Calculated properties

When In$_3$N$_2$As (Imm2) ((001) in-plane biaxial strain of -1%) is calculated with PBEsol, the first-shell As bond distance (max.) is 2.611 angstrom and the ε$_⊥$ (normal to the (001) plane) is 1.367 %. We ran HSE06@PBE on InF$_3$ (Pm-3m) ((001) in-plane biaxial strain of -2.4%) and found that its theoretical minimum direct energy gap is 7.028 eV. In experiments on unstrained InF3 (R-3c), the band gap is 8.2 eV. We ran PBEsol on MgZn$_4$O$_5$ (Cm) ((100) in-plane biaxial strain of +0.5%) and found that its theoretical minimum direct energy gap is 1.034 eV. Experimentally, Zn0.8Mg0.2O (alloy, Fm-3m) has a smallest direct gap of 4.73 eV (film, abstract says band gap). When Pb$_4$ICl$_7$ (Pm) is calculated with vdW-DF-cx, the heat of formation is -1.3 eV atom⁻¹. When Pt$_2$CuIn (P4/mmm) is calculated with PBEsol, the Debye temperature from elastic constants is 287.7 K. We ran PBE+D3 on Mg2SiO4 (P-3m1) and found that its volume per atom is 11 Å^3/atom. Experiment gives Mg2SiO4 (Pnma) a volume of 10.34 Å³/atom (diffraction). We ran PBEsol on Y$_2$ScGaN$_4$ (R3m) and found that its density is 5.901 g/cm³, its mean nearest-neighbour distance is 2.285 angstrom, its lattice parameter a is 3.288 angstrom, its c-axis length is 31.43 angstrom and its mean bond length between the Ga site and its 6 nearest neighbours is 2.223 angstrom. We ran r2SCAN on TiO2(B) (C2/m) (-3% uniaxial strain along [010]) and found that its strain energy is 8.941 meV atom⁻¹ and its uniaxial stress (+ tensile, − compressive) is -7.692 GPa. When beta-GaS (P63/mmc) (+2% biaxial strain in the (0001) plane) is calculated with PBE+D3(BJ), the ε$_⊥$ (normal to the (0001) plane) is -1.120 %. We ran r2SCAN+rVV10 on orthorhombic FeSe (Cmme) (+1.5% biaxial strain in the (001) plane, other dimensions held) and found that its max. atomic spin moment m$_s$ is 2.944 μB. We ran PBEsol on Sn$_2$SeTe (Cm) (+1.5% [001] uniaxial strain) and found that its strain energy is 1.044 meV atom⁻¹ and its uniaxial stress (+ tensile, − compressive) is 0.839 GPa. When TiTaNb2Ni8 (R3m) is calculated with r2SCAN, the density is 9.728 g/cm³, the mean nearest-neighbour distance is 2.474 angstrom, the lattice parameter a is 4.735 angstrom, the c-axis length is 23.32 angstrom and the mean bond length between the Ni site and its 6 nearest neighbours is 2.372 angstrom. When rock-salt InN (Fm-3m) is calculated with TPSS, the mean density of states in a window of roughly ±0.2 eV centred on E$_F$ is 0.012 states/eV per atom. We ran PBE on NaNbO3 (R3c) and found that its bulk modulus B$_0$ is 103 GPa. As measured, NaNbO3 (Pbcm) has a bulk modulus of 157.5 GPa (298 K). We ran PBE on PtNiSi$_2$ (Pmc2$_1$) (uniaxially strained by +2% along [010], zero transverse strain) and found that its electronic DOS g(E$_F$) is 0.284 states/eV per atom, its strain energy is 4.107 meV atom⁻¹ and its uniaxial stress (+ tensile, − compressive) is 4.652 GPa. We ran LAK on MnP-type PdSi (remark: doubtful: it includes the strain energy of another functional's geometry) and found that its heat of formation is -0.3 eV atom⁻¹. When it is measured, the formation enthalpy is -57.7 kJ/mol (298 K). We ran PBE on Rb2CuSbCl6 (P-3m1) (remark: doubtful) and found that its harmonic average of the effective mass of holes over crystal directions is 4.410 m_e. When TiTaC$_2$ (R-3m) is calculated with PBEsol, the mean density of states in a window of roughly ±0.2 eV centred on E$_F$ is 0.285 states/eV per atom. We ran PBE on B2 SiRu and found that its volume per atom is 13 Å^3/atom. When cubic Y2O3 (Ia-3) (+1.2% biaxial strain in the (001) plane) is calculated with PBEsol, the volume per atom is 15 Å^3/atom. Experimentally, unstrained Y2O3 (Ia-3) has a volume of 14.89 Å³/atom (diffraction). When Cd$_3$InScO$_6$ (R3m) is calculated with r2SCAN, the conduction-band effective mass is 0.21 m_e. When FeIr2Sn3 (Cmmm) is calculated with PBEsol, the density is 11.71 g/cm³, the mean nearest-neighbour distance is 2.674 angstrom, the lattice parameter a is 5.601 angstrom, the b-axis length is 9.226 angstrom, the c-axis length is 4.372 angstrom and the mean bond length between the Ir site and its 10 nearest neighbours is 2.727 angstrom. We ran rSCAN on Ba$_2$SrTi$_3$O$_9$ (P4mm) and found that its volume per atom is 13 Å^3/atom. When IrRh (P-3m1) is calculated with PBEsol, the density is 17.62 g/cm³, the mean nearest-neighbour distance is 2.684 angstrom, the lattice parameter a is 2.708 angstrom, the c-axis length is 17.51 angstrom and the mean bond length between the Rh site and its 12 nearest neighbours is 2.695 angstrom. We ran PET-OMAD-S (machine-learned potential) on Pb$_4$C$_3$Ge (P-4m2) and found that its volume per atom is 21 Å^3/atom. We ran PBE on KBa4Sb3O (I4/mcm) (+2% uniaxial strain along [001]) (remark: doubtful) and found that its shortest O–neighbor distance in the first coordination shell is 2.580 angstrom and its first-shell O bond distance (max.) is 2.580 angstrom. We ran PET-MAD-S 1.6 (machine-learned potential) on Ge$_2$SiC$_2$ (R3m) and found that its volume per atom is 13 Å^3/atom. When Ge$_4$SSe$_3$ (Pm) (+0.5% [001] uniaxial strain) is calculated with HSE06@PBE, the theoretical VBM–CBM gap is 1.2 eV. In experiments on GeS0.25Se0.75 (alloy, Pnma), the band gap is 1.27 eV (nanostructure, diffuse reflectance). When Y$_4$Ti$_3$SnO$_{14}$ (R-3m) is calculated with r2SCAN (remark: doubtful), the harmonic average of the effective mass of holes over crystal directions is 1.142 m_e. When V$_2$W$_3$N$_5$ (P-6m2) (-1.2% [0001] uniaxial strain) is calculated with vdW-DF-cx, the mean density of states in a window of roughly ±0.2 eV centred on E$_F$ is 0.378 states/eV per atom. When LaLuAl$_2$O$_6$ (P-3m1) ((11-20) in-plane biaxial strain of +1.5%) is calculated with r2SCAN, the conduction-band effective mass is 0.40 m_e. When FeCoAl$_2$ (Fm-3m) is calculated with r2SCAN, the volume per atom is 11 Å^3/atom.